Calculated properties

At the DFT (r2SCAN) level, PtPdAl2 (space group Fm-3m) shows an a-axis length of 6.114 Å, a density of 10.33 g/cm³ and an average nearest-neighbor distance of 2.647 Å. At the r2SCAN+D3(BJ) level, Hf2SiAsTe2 (space group P-4m2) shows an a-axis length of 3.702 Å, a lattice parameter c of 9.943 Å, a density of 8.714 g/cm³, an average nearest-neighbor distance of 2.776 Å and an average distance from As to its 8 nearest neighbors of 2.686 Å. At the hybrid DFT (HSE06) level, In2Ga3P2As3 (space group Imm2) (-2% biaxial strain in the (001) plane) shows an a-axis length of 3.977 Å, a b lattice parameter of 3.996 Å, a lattice parameter c of 29.52 Å, a density of 5.137 g/cm³, an average nearest-neighbor distance of 2.441 Å and a shortest center-to-vertex distance in the Ga coordination polyhedron of 2.389 Å. At the DFT (r2SCAN) level, CuGeP2 (space group I-42d) shows an a-axis length of 5.324 Å, a lattice parameter c of 10.49 Å, a density of 4.427 g/cm³, an average nearest-neighbor distance of 2.272 Å, a shortest center-to-vertex distance in the Ge coordination polyhedron of 2.341 Å and a d_max from Ge to its first coordination shell of 2.341 Å. At the DFT (PBEsol) level, SnGe3S2Se2 (space group R3m) (at 6 GPa) shows an a-axis length of 3.812 Å, a lattice parameter c of 37.66 Å, a density of 5.871 g/cm³, an average nearest-neighbor distance of 2.658 Å, a shortest center-to-vertex distance in the Sn coordination polyhedron of 2.747 Å and a d_max from Sn to its first coordination shell of 2.747 Å. At the DFT (r2SCAN) level, AlZnAsS (space group R3m) (-1.2% biaxial strain in the (0001) plane) shows an a-axis length of 3.883 Å, a lattice parameter c of 19.18 Å, a density of 3.964 g/cm³, an average nearest-neighbor distance of 2.348 Å, a shortest center-to-vertex distance in the S coordination polyhedron of 2.303 Å and a d_max from S to its first coordination shell of 2.394 Å. At the hybrid DFT (HSE06) level, GaIn2YN4 (space group Pmm2) shows an a-axis length of 3.491 Å, a b lattice parameter of 7.139 Å, a lattice parameter c of 4.790 Å, a density of 6.179 g/cm³ and an average nearest-neighbor distance of 2.069 Å. At the r2SCAN+D3(BJ) level, Sb2S2Te (space group R-3m) (+1.5% biaxial strain in the (0001) plane) shows an a-axis length of 4.079 Å, a lattice parameter c of 28.23 Å, a density of 5.328 g/cm³, an average nearest-neighbor distance of 2.786 Å, a shortest center-to-vertex distance in the Sb coordination polyhedron of 2.698 Å and a d_max from Sb to its first coordination shell of 2.698 Å. According to DFT (r2SCAN), GaZn2NO2 (space group Cmc21) has an a-axis length of 9.606 Å, a b lattice parameter of 5.590 Å, a lattice parameter c of 5.230 Å, a density of 5.830 g/cm³ and an average nearest-neighbor distance of 1.919 Å. At the DFT (r2SCAN) level, Hf2ZrRh (space group P4/mmm) (+0.8% uniaxial strain along [110]) shows an a-axis length of 3.286 Å, a lattice parameter c of 7.336 Å, a density of 11.55 g/cm³, an average nearest-neighbor distance of 2.881 Å, a shortest center-to-vertex distance in the Zr coordination polyhedron of 3.104 Å and a d_max from Zr to its first coordination shell of 3.668 Å. At the DFT (r2SCAN) level, NbTiCN (space group P4mm) shows an a-axis length of 3.095 Å, a lattice parameter c of 8.728 Å, a density of 6.624 g/cm³ and an average nearest-neighbor distance of 2.160 Å. At the DFT (r2SCAN) level, AlGa2N3 (space group P3m1) (+1.5% uniaxial strain along [0001]) shows an a-axis length of 3.146 Å, a lattice parameter c of 7.843 Å, a density of 5.149 g/cm³, an average nearest-neighbor distance of 1.924 Å, a shortest center-to-vertex distance in the Ga coordination polyhedron of 1.943 Å and a d_max from Ga to its first coordination shell of 1.981 Å. At the DFT (r2SCAN) level, Cs2NaCdF6 (space group Fm-3m) shows an a-axis length of 8.917 Å, a density of 4.826 g/cm³, an average nearest-neighbor distance of 2.365 Å, a shortest center-to-vertex distance in the Cs coordination polyhedron of 3.154 Å and a d_max from Cs to its first coordination shell of 3.154 Å. According to DFT (r2SCAN), MgRbH2F (space group P4/mmm) (+0.75% uniaxial strain along [110]) has an a-axis length of 4.093 Å, a lattice parameter c of 4.089 Å, a density of 3.170 g/cm³, an average nearest-neighbor distance of 2.213 Å, a shortest center-to-vertex distance in the F coordination polyhedron of 2.045 Å and a d_max from F to its first coordination shell of 2.045 Å. According to DFT (r2SCAN), VTi3Zr2O2 (space group Imm2) (-1.2% uniaxial strain along [010]) has an a-axis length of 4.640 Å, a b lattice parameter of 5.894 Å, a lattice parameter c of 8.354 Å, a density of 5.945 g/cm³, an average nearest-neighbor distance of 2.129 Å and a shortest center-to-vertex distance in the Zr coordination polyhedron of 2.320 Å. According to DFT (r2SCAN), AlScN2 (space group R3m) (at 4 GPa) has an a-axis length of 3.232 Å, a lattice parameter c of 16.15 Å, a density of 3.407 g/cm³, an average nearest-neighbor distance of 1.934 Å, a shortest center-to-vertex distance in the Al coordination polyhedron of 1.875 Å and a d_max from Al to its first coordination shell of 1.956 Å. At the DFT (r2SCAN) level, RbHS (rubidium hydrogen sulfide) (space group Cmcm) shows an a-axis length of 4.963 Å, a b lattice parameter of 7.205 Å, a lattice parameter c of 8.719 Å, a density of 2.525 g/cm³, an average nearest-neighbor distance of 2.005 Å and a shortest center-to-vertex distance in the Rb coordination polyhedron of 3.322 Å. According to DFT (r2SCAN), InAl4N5 (space group R-3m) has an a-axis length of 2.941 Å, a lattice parameter c of 36.41 Å, a density of 5.346 g/cm³, an average nearest-neighbor distance of 2.064 Å, a shortest center-to-vertex distance in the N coordination polyhedron of 2.028 Å and a d_max from N to its first coordination shell of 2.252 Å. According to HSE06+D3, HRhS2 (space group Pmn21) (-2% biaxial strain in the (010) plane) has an a-axis length of 3.455 Å, a b lattice parameter of 7.992 Å, a lattice parameter c of 4.497 Å, a density of 4.494 g/cm³, an average nearest-neighbor distance of 1.822 Å and a shortest center-to-vertex distance in the Rh coordination polyhedron of 2.303 Å. At the DFT (r2SCAN) level, MgZrIn6 (space group P4/mmm) shows an a-axis length of 6.467 Å, a lattice parameter c of 4.402 Å, a density of 7.257 g/cm³ and an average nearest-neighbor distance of 3.168 Å. At the DFT (r2SCAN) level, ScAl3N4 (space group R3m) (-0.75% biaxial strain in the (0001) plane) shows an a-axis length of 3.142 Å, a lattice parameter c of 31.58 Å, a density of 3.356 g/cm³, an average nearest-neighbor distance of 1.910 Å, a shortest center-to-vertex distance in the Al coordination polyhedron of 1.886 Å and a d_max from Al to its first coordination shell of 1.917 Å. According to DFT (r2SCAN), Mg4HfSnO8 (space group F-43m) has an a-axis length of 8.588 Å, a density of 5.478 g/cm³ and an average nearest-neighbor distance of 1.999 Å. In the lab, Ta2O5 (C2/c) shows a = 12.785, b = 4.854, c = 5.528 Å (X-ray powder diffraction, on the paper's own axes). In the lab, Ta2O5 (α, tetragonal) shows a density of 8.37 g/cm³. At the hybrid DFT (HSE06) level, B-Ta2O5 (space group C2/c) shows an a-axis length of 12.81 Å, a b lattice parameter of 4.874 Å, a lattice parameter c of 5.539 Å, a density of 8.726 g/cm³, an average nearest-neighbor distance of 1.887 Å and a cell angle beta (conventional cell) of 103.5 deg. At the DFT (r2SCAN) level, Al2In3P5 (space group I-4m2) (-2% biaxial strain in the (001) plane) shows an a-axis length of 3.969 Å, a lattice parameter c of 29.30 Å, a density of 3.982 g/cm³, an average nearest-neighbor distance of 2.451 Å, a shortest center-to-vertex distance in the In coordination polyhedron of 2.519 Å and a d_max from In to its first coordination shell of 2.530 Å. At the DFT (r2SCAN) level, NiRu2W (space group P4/mmm) shows an a-axis length of 3.819 Å, a lattice parameter c of 3.645 Å, a density of 13.88 g/cm³, an average nearest-neighbor distance of 2.640 Å and an average distance from Ru to its 12 nearest neighbors of 2.660 Å. In experiments on InP (F-43m), a = 5.869 Å (cubic) and the density is 4.81 g/cm³. According to hybrid DFT (HSE06), zinc-blende InP (space group F-43m) has an a-axis length of 5.902 Å, a density of 4.711 g/cm³, an average nearest-neighbor distance of 2.555 Å, a shortest center-to-vertex distance in the P coordination polyhedron of 2.555 Å and a d_max from P to its first coordination shell of 2.555 Å. According to DFT (r2SCAN), AlGaNP (space group P3m1) (+4.5% uniaxial strain along [0001]) has an a-axis length of 3.481 Å, a lattice parameter c of 6.060 Å, a density of 3.700 g/cm³, an average nearest-neighbor distance of 2.058 Å, a shortest center-to-vertex distance in the P coordination polyhedron of 2.279 Å and a d_max from P to its first coordination shell of 2.417 Å. According to hybrid DFT (HSE06), MoVF6 (space group R-3) (+1.5% uniaxial strain along [11-20]) has an a-axis length of 5.346 Å, a lattice parameter c of 13.71 Å, a density of 3.808 g/cm³, an average nearest-neighbor distance of 1.954 Å, a shortest center-to-vertex distance in the F coordination polyhedron of 1.940 Å and a d_max from F to its first coordination shell of 2.048 Å. When HgCu2GeS4 (I-42m) is measured, a = 5.487, c = 10.542 Å (diffraction) and the density is 5.5339 g/cm³ (tetragonal, low-temperature modification, X-ray density). At the DFT (r2SCAN) level, stannite HgCu2GeS4 (space group I-42m) shows an a-axis length of 5.507 Å, a lattice parameter c of 10.49 Å, a density of 5.515 g/cm³, an average nearest-neighbor distance of 2.304 Å and an average distance from Cu to its 4 nearest neighbors of 2.299 Å. Experiment gives unstrained ZnSe (cubic, F-43m) a density of 5.3 g/cm³. According to DFT (r2SCAN), ZnSe (zinc(II) selenide) (space group P3m1) (+3% biaxial strain in the (0001) plane) has an a-axis length of 4.123 Å, a lattice parameter c of 25.77 Å, a density of 5.054 g/cm³, an average nearest-neighbor distance of 2.461 Å, a shortest center-to-vertex distance in the Se coordination polyhedron of 2.458 Å and a d_max from Se to its first coordination shell of 2.501 Å. According to DFT (r2SCAN), Mg2SrH6 (space group P4/mmm) (at 8 GPa) has an a-axis length of 3.584 Å, a lattice parameter c of 7.710 Å, a density of 2.386 g/cm³, an average nearest-neighbor distance of 1.905 Å, a shortest center-to-vertex distance in the Sr coordination polyhedron of 2.443 Å and a d_max from Sr to its first coordination shell of 2.534 Å. At the DFT (r2SCAN) level, Sn6AuNi5 (space group R-3) shows an a-axis length of 6.965 Å, a lattice parameter c of 15.33 Å, a density of 9.304 g/cm³, an average nearest-neighbor distance of 2.553 Å, a shortest center-to-vertex distance in the Ni coordination polyhedron of 2.535 Å and a d_max from Ni to its first coordination shell of 2.742 Å.